Computed values

Task: estimate the DFT (r2SCAN) result for Na2Ag3Zn [R-3m].
Answer: cell volume per atom 19.9 Å^3/atom

Q: What does r²SCAN+rVV10 give for LaPtSb [P63/mmc]?
A: The cell volume per atom is 25.2 Å^3/atom.

Q: What does r²SCAN+rVV10 give for C12H7Cl3 [P-1]?
A: The cell volume per atom is 11.7 Å^3/atom.
Measurements on C12H7Cl3 (P-1) find a volume of 12.06 Å³/atom (90 K, diffraction).

Q: What does DFT (r2SCAN) give for Ca2GeN [Cmcm]?
A: The cell volume per atom is 19.6 Å^3/atom.

Task: estimate the DFT (r2SCAN) result for AgSnAsS₄ [Imma].
Answer: cell volume per atom 22.2 Å^3/atom

Q: What does DFT (r2SCAN) give for Li₂O₂ [R3m]?
A: The cell volume per atom is 8.1 Å^3/atom.
As measured, Li2O2 (P63/mmc) has a volume of 8.47 Å³/atom (diffraction).

Task: estimate the DFT (r2SCAN) result for La₂Sc₂Pt₂O [I4/mmm].
Answer: cell volume per atom 20.8 Å^3/atom

Q: What does DFT (r2SCAN) give for AgAlO₂ [R3m]?
A: The cell volume per atom is 10.7 Å^3/atom.
As measured, AgAlO2 (P63/mmc) has a volume of 11.09 Å³/atom (diffraction).

Q: What does DFT (r2SCAN) give for Hf₅Rh₃ [P4/mmm]?
A: The cell volume per atom is 18.3 Å^3/atom.

Q: What does DFT (r2SCAN) give for La₅Sc₄Pt₄ [I4/m]?
A: The cell volume per atom is 25.8 Å^3/atom.

Task: estimate the DFT (r2SCAN) result for TiNbZn [Fmm2].
Answer: cell volume per atom 16.4 Å^3/atom

Task: estimate the DFT (r2SCAN) result for TiVMnFe [F-43m].
Answer: cell volume per atom 13.3 Å^3/atom

Task: estimate the DFT (r2SCAN) result for La2YCo9 [R-3m].
Answer: cell volume per atom 15.4 Å^3/atom

Task: estimate the DFT (r2SCAN) result for Fr₂Gd₄Cu₄S₉ [C2/m].
Answer: cell volume per atom 23.6 Å^3/atom

Q: What does r²SCAN+U give for NiGaF6 [R-3]?
A: The cell volume per atom is 11.4 Å^3/atom.

Task: estimate the r²SCAN+rVV10 result for RbCeSeS [R3m].
Answer: cell volume per atom 31.2 Å^3/atom

Q: What does DFT (r2SCAN) give for Ga₂SeO₆ [P4₂/mnm]?
A: The cell volume per atom is 9.6 Å^3/atom.

Q: What does r²SCAN+rVV10 give for La₃PSe₂ [C2/m]?
A: The cell volume per atom is 27.9 Å^3/atom.

Task: estimate the DFT (r2SCAN) result for Sc₃Ni₂Si₄ [Pnma].
Answer: cell volume per atom 15.3 Å^3/atom

Q: What does DFT (r2SCAN) give for Eu₂Co₂O₂SeS [P3m1]?
A: The cell volume per atom is 18.0 Å^3/atom.

Task: estimate the DFT (r2SCAN) result for Sr2CuAuAs2 [P-6m2].
Answer: cell volume per atom 23.7 Å^3/atom

Q: What does DFT (r2SCAN) give for BaLu2PdO5 [P4/mbm]?
A: The cell volume per atom is 13.3 Å^3/atom.

Q: What does DFT (r2SCAN) give for CoPt₉In₂ [P4/mmm]?
A: The cell volume per atom is 15.6 Å^3/atom.

Q: What does DFT (r2SCAN) give for ScZrCSe [P6₃mc]?
A: The cell volume per atom is 16.4 Å^3/atom.